Simulation summary

formula & space group & case & theory & volume [Å³ per atom] & experiment \\
\hline
Na2Cu2ZrO4 & C2/m, monoclinic & - & SevenNet-0 (machine-learned potential) & 13 & - \\
MoPdNi2Ge2 & P4mm, tetragonal & - & r²SCAN & 14 & - \\
Ca2MgSbAs & Cmc21, orthorhombic & - & OFR2 & 26 & - \\
Al2B2As3P & Pm, monoclinic & - & PBEsol & 17 & - \\
MoAl & Cmcm, orthorhombic & - & AM05 & 15 & - \\
wurtzite CdSe & P63mc & -0.75% uniaxial strain along [11-20] & r²SCAN & 29 & unstrained CdSe (P63mc): volume = 28.05 Å³/atom (diffraction) \\
PbSnSe2 & P4/mmm, tetragonal & +0.8% biaxial strain in the (001) plane & PET-OMAD-S (machine-learned potential) & 28 & - \\
KNaAg2C4N4 & P2/m, monoclinic & at 2 GPa & PBEsol & 17 & - \\
Cu3In & Pm-3m, cubic & - & PET-OMAD-S (machine-learned potential) & 14 & - \\
Sc4Mo4Sn3Ge & I4mm, tetragonal & - & PET-OMat-S (machine-learned potential) & 20 & - \\
VMoS4 & Pm, monoclinic & - & rVV10 & 18 & - \\
Cs2PdC2 & P-3m1, trigonal & - & r²SCAN & 30 & volume = 29.02 Å³/atom (diffraction) \\
In2LuAlS6 & R3, rhombohedral & - & HSE06 & 21 & - \\
Nb2WMo & Pmmm, orthorhombic & - & PBEsol & 16 & - \\
Sn2GeSi & R3m, rhombohedral & +1.5% biaxial strain in the (0001) plane & PET-OMAD-S (machine-learned potential) & 28 & - \\
Ti2PtPdGa2 & P-6m2, hexagonal & at 4 GPa & r²SCAN & 15 & - \\
CsRbLi4AsP & Pmm2, orthorhombic & - & rVV10+SOC & 25 & - \\
BaSrCd2O2S2 & P3m1 & - & r²SCAN+D3(BJ) & 22 & - \\
Hg3NBr3 & Pm & - & AM05 & 26 & - \\
Ca2AsSb2 & Immm, orthorhombic & - & HSE06 & 27 & - \\
LuIn3GaN5 & R3m, rhombohedral & - & r²SCAN+rVV10 & 15 & - \\
MgNi & R-3m & - & PET-OMat-S (machine-learned potential) & 15 & - \\
Ti2CuAl3 & R-3m, rhombohedral & - & r²SCAN+D3(BJ)-ATM & 15 & - \\
ScAuO2 & P63/mmc, hexagonal & -0.5% biaxial strain in the (0001) plane & PET-OMat-S (machine-learned potential) & 14 & - \\